Crystal, Symmetry, Case, expt., Functional, Volume per atom [A^3/atom]
VRh, Cmmm, -0.75% uniaxial strain along [010], unstrained VRh (P4/mmm): volume = 13.58 Å³/atom (diffraction), GGA-PBEsol, 13.1
Rh2NiPtAl4, "Amm2, No. 38", at 10 GPa, -, PET-OMAD-S (machine-learned potential), 12.5
NdRh6Ge4, "P-6m2, No. 187", at 4 GPa, -, r²SCAN, 15.3
Ca2Sr2SiGe, "P-4m2, No. 115", -, -, vdW-DF-C09, 32.8
Zr8OsRu, "P-1, No. 2", +1.6% uniaxial strain along [001], -, GGA-PBEsol, 20.1
Y2HfZrRh12, "I4/mmm, No. 139", -, -, GGA-PBEsol, 15.3
LuCo, "Pm-3m, No. 221", -, -, GGA-PBEsol, 16.5
L12 TiPt3, "Pm-3m, No. 221", -1% uniaxial strain along [001], unstrained TiPt3 (Pm-3m): volume = 14.80 Å³/atom (diffraction), rMS-RPBEl, 14.9
Mo3V, "Cmcm, No. 63", -, -, PET-OMat-S (machine-learned potential), 15.2
4H-Ge, -, +1% uniaxial strain along [0001], "unstrained Ge (Fd-3m): volume = 22.64 Å³/atom (298 K, diffraction)", GGA-PBEsol, 23.0
ScMnNS, "P4/mmm, No. 123", -, -, mBEEF, 14.2
NaHg2GaS4, "Ama2, No. 40", -, -, GGA-PBEsol, 24.2
HfIr2NiGe2, "P-4m2, No. 115", -, -, MACE-MPA-0 (machine-learned potential), 15.9
LuVN2, "P6_3/mmc, No. 194", -, -, r²SCAN, 10.7
NaZnP, "P-6m2, No. 187", -, -, HSE, 21.1
AgCu2Al, "P4/mmm, No. 123", -, -, GGA-PBEsol, 13.5